Compound  Space group  Case  Method  Result  measured
monoclinic ZnPTe3  C2/m  ultrathin sheet, layer count 2  PBE+D3(BJ)  cleavage energy Ecl 0.37 J/m²  -
CdI2-type platinum diselenide  -  -  LDA (VWN)  electronic density of states at the Fermi level N(EF) 0.272 states/eV per atom; mean Fermi velocity ⟨vF⟩ 4.140 10⁵ m/s  -
monoclinic ordered Cd0.5Zn0.5Se  Cm  (010) face, thickness t = 10.3 Å  DFT-HSE06  calculated min. direct gap 2.618 eV  bulk Cd0.5Zn0.5Se (alloy, F-43m): band gap = 2.1 eV (experimental value quoted from Adachi's 2009 compilation)
theta-TaN  P-6m2  neutral O interstitial, 36-atom cell, N-rich  MACE-MPA-0 (machine-learned potential)  formation enthalpy 0.53 eV  -